At the DFT-HSE06 level, Ca₃Ga₃O₁₄SbSi₂ in P321 (ε_biax = +3% in the (0001) plane) shows a mean electron effective mass of 0.43 electron masses. At the r2SCAN+rVV10 level, Mo₂PtSe₈Ti in P2/m (at p = 2 GPa) shows a lattice constant a of 6.144 Å, a lattice constant b of 3.469 Å, a lattice constant c of 11.60 Å, a density of 7.167 g/cm³ and a mean distance to the nearest neighbour of 2.528 Å. At the mBEEF level, Li2MgPbS4 in I-4 (remark: doubtful) shows a mean electron effective mass of 0.61 electron masses. According to DFT-HSE06, GaMo₆Ni in Pm3̄ has a theoretical band gap of 0.00 eV. At the r2SCAN+SOC level, CaInPtSn in Cmc2₁ (at p = 2 GPa) shows a volume of 22.0 Å³ per atom. According to DFT-HSE06, ordered HgSn₀.₅Si₀.₅P₂ in Fmm2 has a theoretical band gap of 0.56 eV. According to PET-OMat-S (machine-learned potential), ordered Hg₀.₇₅Zn₀.₂₅Se₀.₅Te₀.₅ in R3m (remark: without LO-TO splitting) has a highest zone-center phonon frequency of 171 cm⁻¹. At the rSCAN level, Cs₂Cu₂SnTe₄ in C222 shows a theoretical smallest direct gap of 0.281 eV. According to PET-MAD-S 1.6 (machine-learned potential), Ga₃Rh₄Zr in R3̄m (ε_biax = +2% in the (0001) plane) has an energy relative to the unstrained cell of 9.335 meV/atom and a mean in-plane stress, positive in tension of 5.040 GPa. According to PET-OMAD-S (machine-learned potential), PbSSnTe in P2/m has a shear modulus (Hill average) of 23.72 GPa, a Young's modulus (Hill average) of 60.87 GPa, a Poisson's ratio (Hill average) of 0.283, a longitudinal speed of sound in a polycrystal of 3.318 km/s, a transverse speed of sound in a polycrystal of 1.826 km/s and an elastic Debye temperature of 198.8 K. At the DFT-HSE06 level, CoPt6Ni in P4/mmm shows a net magnetic moment of 0.52 μB per atom. According to DFT-r2SCAN, CrNb₆ in C2/m has a theoretical band gap of 0.00 eV. According to rVV10, N₈Ta₅Zr₃ in Amm2 (in the Ta₅Nb₃N₈ lattice) has a density of states within about 0.4 eV of the Fermi level of 0.321 states/eV per atom. According to DFT-PBEsol, Fe₃InMg₂ in R3̄m has a bulk modulus of 96 GPa. At the DFT-PBEsol level, Al₂CuPSe₂ in I4̄m2 shows a hole mass (harmonic mean over directions) of 0.411 m_e. According to DFT-HSE06, BaOsGeO6 in P312 (+1.2% shear strain between [1-100] and [11-20]) has a theoretical band gap of 1.50 eV. At the MACE-MPA-0 (machine-learned potential) level, Ag₂S₄SiZn in Pc shows a volume of 21.5 Å³ per atom. According to DFT-r2SCAN, AgO₆Ra₂Re in Fm3̄m has a volume of 15.6 Å³ per atom. At the DFT-PBEsol level, Al₂Ti₅V in R3̄m shows a volume of 15.8 Å³ per atom. At the TASK level, titanium orthosilicate in F4̄3m (remark: doubtful) shows a hole mass (harmonic mean over directions) of 1.697 m_e. According to PET-OMat-S (machine-learned potential), CaPb₃ in Pm3̄m (biaxially strained by -3% in the (001) plane, cell otherwise fixed) has an energy relative to the unstrained cell of 12.89 meV/atom and a mean in-plane stress, positive in tension of -2.442 GPa. At the vdW-DF3-opt1 level, Ge₅In₇ in Pmm2 shows a density of states within about 0.4 eV of the Fermi level of 0.430 states/eV per atom. According to DFT-HSE06, SrSi2-type barium disilicide (ε_biax = +2.4% in the (001) plane) has a volume of 25.9 Å³ per atom. Experimentally, unstrained BaSi2 (P-3m1) has a volume of 25.20 Å³/atom (diffraction). At the TM level, C₄Cl₃CoO₄Pb in R3 (in the C₄Cl₃CoO₄Ge lattice) shows a theoretical band gap of 2.08 eV.